compound; space group; case; method; remark; result; measured
AgInSe₂; P4/nmm; -3% biaxial strain in the (001) plane; DFT-PBEsol; -; "cell length a 3.796 Å; unit-cell edge length c 12.38 Å; volumetric mass density 7.088 g/cm^3; average nearest-neighbor distance ⟨dNN⟩ 2.706 Å; shortest In–neighbor distance in the first coordination shell 2.690 Å; longest In–neighbour distance in the first coordination sphere 3.344 Å"; unstrained AgInSe2 (chalcopyrite, I-42d): density 5.81 g/cm³ (X-ray)
ordered Hf₀.₅Zr₀.₅S₀.₅Se₁.₅; P3m1; -; optB88-vdW; -; min. optical phonon freq. at Γ (imag. as negative) 17.63 cm^-1; -
Y₂Sc₅N₇; R-3m; -0.75% biaxial strain in the (0001) plane; PET-OMAD-S (machine-learned potential); -; atomic volume 11.9 Å3/atom; -
rock-salt YN; -; -1.5% uniaxial strain along [110]; DFT (LDA); -; atomic volume 13.8 Å3/atom; unstrained YN (Fm-3m): volume 14.65 Å³/atom (diffraction)
α-CuAlCl₄; -; +1% uniaxial strain along [001]; rSCAN; -; theoretical smallest direct gap 3.241 eV; unstrained CuAlCl4 (P-42c): optical gap 4.3 eV (powder, diffuse reflectance edge)
post-perovskite CaIrO₃; -; -; DFT-PBEsol; doubtful; "DOS at EF 0.627 states/eV per atom; highest spin magnetic moment among all atomic sites 0.180 μB"; -
ordered Hf₀.₅Ti₀.₅Si; Pmn2₁; -; DFT-PBE; -; density of electronic states g(E) within roughly 0.2 eV on either side of the Fermi level 0.285 states/eV per atom; -
CsCdCl₃; R-3m; on the lattice of CsMnCl3; B3LYP; -; theoretical energy gap 4.92 eV; unstrained CsCdCl3 (P63/mmc): optical gap 4.75 eV (optical absorption)
Na2Sb2O3Se; Imm2; -; DFT-PBE; -; hole eff. mass (directional harmonic avg.) 0.778 m_e; -
NaAuF₄; I4/mcm; +2% biaxial strain in the (110) plane, other dimensions held; DFT-PBEsol; -; "strain energy 3.065 meV atom⁻¹; mean in-plane stress (negative in compression) 1.654 GPa"; -
Ag7Cd; Cmmm; -; PET-OMat-S (machine-learned potential); -; atomic volume 18.2 Å3/atom; -
Cr₆RuIrN₂; P4/mmm; +3% biaxial strain in the (001) plane; DFT (LDA); -; theoretical energy gap 0.00 eV; -